{"compound": "HfZrO3Te", "system": "sheet, +2% uniaxial strain along a shortest lattice vector", "method": "LDA", "calculated minimum direct band gap [eV]": 1.239}
{"compound": "Pb4SSe2Te", "space_group": "Pm", "method": "HSE06@PBE", "calculated E_gap [eV]": 1.45}
{"compound": "PbSnCl4", "space_group": "C2/m", "method": "GW (G0W0 from PBE)", "calculated minimum direct band gap [eV]": 4.214}
{"compound": "γ-TaNO", "system": "-0.8% isotropic strain within the (001) plane", "method": "PBEsol", "CBM effective mass [m_e]": 1.07}
{"compound": "ordered W0.5Mo0.5N", "space_group": "P-3m1, no. 164", "method": "PW91", "electronic DOS in a window of about ±0.2 eV centered on the Fermi energy [states/eV per atom]": 0.447, "average vF [10⁵ m/s]": 7.278}
{"compound": "Zr", "space_group": "Fm-3m", "expt.": "Zr (P63/mmc): bulk modulus = 94.7 GPa (300 K, isothermal)", "method": "CHGNet 0.3.0 (machine-learned potential)", "bulk modulus B [GPa]": 96}
{"compound": "LaYO3", "space_group": "P3m1", "method": "PBEsol", "CBM effective mass [m_e]": 1.18}
{"compound": "Ag2 In2 Sn1", "space_group": "Cm, no. 8", "method": "PBE", "volume [Å^3/atom]": 23.1}
{"compound": "I2 Mo1 P2 V1", "space_group": "P-6m2, no. 187", "method": "r2SCAN+rVV10", "electronic DOS in a window of about ±0.2 eV centered on the Fermi energy [states/eV per atom]": 0.389, "spin polarisation of the electronic states near the Fermi level [%]": 97.89, "highest spin moment of any atom [μ_B]": 1.640}
{"compound": "Si2 Ta1", "space_group": "P6/mmm, no. 191", "method": "LDA", "remark": "doubtful: it includes the strain energy of another functional's geometry", "energy per atom referenced to the Fddd structure [meV per atom]": 470.1}
{"compound": "ordered Cd0.5Zn0.5S0.5Se0.5", "space_group": "P3m1, no. 156", "system": "+0.5% isotropic strain within the (0001) plane", "expt.": "Cd0.5Zn0.5S0.5Se0.5 (wurtzite, P63mc): band gap = 2.45 eV (film, 300 K, optical transmission)", "method": "PBEsol", "calculated E_gap [eV]": 0.96}
{"compound": "Hf1 N1", "space_group": "P63/mmc, no. 194", "method": "LDA", "electronic DOS in a window of about ±0.2 eV centered on the Fermi energy [states/eV per atom]": 0.251}
{"compound": "Ge4 Ir1 Pd2 Pt1", "space_group": "Pm, no. 6", "method": "PBEsol", "calculated E_gap [eV]": 0.00}
{"compound": "TaNbC2", "space_group": "P3m1", "system": "on the lattice of TaNbN2", "method": "PBEsol", "electronic DOS in a window of about ±0.2 eV centered on the Fermi energy [states/eV per atom]": 0.677}
{"compound": "As1 Mg3 P1", "space_group": "Pmm2, no. 25", "system": "+3% isotropic strain within the (001) plane", "method": "r2SCAN", "calculated E_gap [eV]": 1.56}
{"compound": "B2 RhAl", "space_group": "Pm-3m, no. 221", "method": "revPBE", "volume [Å^3/atom]": 13.7}
{"compound": "ordered Sc0.25Ga0.25Al0.5N", "space_group": "P-42m, no. 111", "system": "P = 15 GPa", "method": "PBEsol", "remark": "without LO-TO splitting", "highest optical phonon frequency at Γ [1/cm]": 751}
{"compound": "C6 Nb3 Ta2 Ti1", "space_group": "Pm, no. 6", "system": "uniaxial [010] strain of -1.2%", "method": "LDA", "electronic DOS in a window of about ±0.4 eV centered on the Fermi energy [states/eV per atom]": 0.339}
{"compound": "Mn1 Zn3", "space_group": "P63/mmc, no. 194", "method": "PBE", "E_f [eV per atom]": -0.01}
{"compound": "ordered LiTa0.5Nb0.5O3", "space_group": "Pmm2, no. 25", "method": "SevenNet-l3i5 (machine-learned potential)", "volume [Å^3/atom]": 12.8}
{"compound": "C1 N1 Ta1 W1", "space_group": "R3m, no. 160", "method": "r2SCAN", "electronic DOS in a window of about ±0.2 eV centered on the Fermi energy [states/eV per atom]": 0.293, "average vF [10⁵ m/s]": 7.055}
{"compound": "C3 Pb4 Si1", "space_group": "P3m1, no. 156", "method": "LDA", "electronic DOS in a window of about ±0.2 eV centered on the Fermi energy [states/eV per atom]": 0.268}
{"compound": "rock-salt SnAs", "space_group": "Fm-3m, no. 225", "method": "MACE-MPA-0 (machine-learned potential)", "volume [Å^3/atom]": 23.9}
{"compound": "ferruccite (NaBF4)", "space_group": "Cmcm", "system": "+1% biaxial strain in the (100) plane, other dimensions held", "method": "PBEsol", "average nearest-neighbor distance [Å]": 1.561, "shortest F–X distance (X in the first shell) [Å]": 1.405, "longest F bond length in the first coordination shell [Å]": 1.407}